First-principles data

[DFT (PBEsol)] Cd3S2Se (P3m1, No. 156): calculated band gap = 0.69 eV
[r2SCAN+rVV10] YZrRh4 (F-43m, No. 216), at a pressure of 15 GPa: density of states within about 0.2 eV of the Fermi level = 0.605 states/eV per atom
[PET-OMat-S (machine-learned potential)] Cu2FeSnS4 (Fmm2, No. 42): volume = 20.0 Å³/atom; vs experimental value: Cu2FeSnS4 (P-42m): volume = 19.84 Å³/atom (diffraction)
[HSE06@PBE] TlSe-type KInS2: calculated smallest direct gap = 3.192 eV
[PET-OMAD-S (machine-learned potential)] PbSn4Se5 (I4/mmm, No. 139), +2.4% [100] uniaxial strain: volume = 26.9 Å³/atom
[DFT (PBEsol)] CoPtAl2 (P3m1, No. 156): volume = 13.9 Å³/atom
[DFT (PBEsol)] AgCu2Bi (F-43m), on the lattice of AgCu2Sn: density of states within about 0.2 eV of the Fermi level = 0.339 states/eV per atom, mean Fermi velocity = 7.502 10⁵ m/s
[PET-OMat-S (machine-learned potential)] LaHfTaO6 (P312): bulk modulus = 135 GPa
[r2SCAN+D3(BJ)] WMo2ReS8 (Pmm2): formation energy = -0.88 eV/atom
[DFT (PBEsol)] Li8GeO6 (R-3, No. 148), lattice fixed to that of Li8SnO6 (remark: doubtful): hole mass (harmonic mean over directions) = 2.857 m_e
[DFT (PBE)] ZrWMo2N4 (P-3m1, No. 164), -1.5% (11-20) biaxial strain: strain normal to the (11-20) plane = 1.166 %
[DFT (r2SCAN)] Nb3VO8 (Cmmm, No. 65), uniaxial ε_[010] = -3%, ε⊥ = 0 (remark: not the ground state): mean distance to the nearest neighbour = 1.970 Å, shortest distance from O to its first shell of neighbours = 1.913 Å, longest distance from O to its first shell of neighbours = 2.065 Å
[rev-vdW-DF2] ordered TiS1.5Se0.5 (P3m1, No. 156): density of states within about 0.2 eV of the Fermi level = 0.206 states/eV per atom
[DFT (PBEsol)] Bi3N5 (Imm2, No. 44): volume = 14.9 Å³/atom
[PBE+D3(BJ)] ordered InSe0.5S0.5 (R3m, No. 160): calculated band gap = 0.55 eV
[MACE-MPA-0 (machine-learned potential)] MnFe5Sn2Ge2 (Cm), +3% uniaxial strain along [100]: energy relative to the unstrained cell = 5.019 meV/atom, uniaxial stress, positive in tension = 3.475 GPa